Simulation summary

Within HSE06, Al₂GaN₃ (P3m1) (at 1.5 GPa) is found to have a calculated minimum direct energy gap of 4.402 eV. In experiments on Al2GaN3 (alloy, P63mc), the band gap is 4.87 eV (film, optical transmittance and reflectance).

eta-Sn₄Au (Ccce) (biaxial ε∥ = +1.6%, (001) plane) was studied in TM, where its volume equals 24.8 Å3/atom. Measurements on unstrained Sn4Au (Aea2) find a volume of 24.84 Å³/atom (diffraction).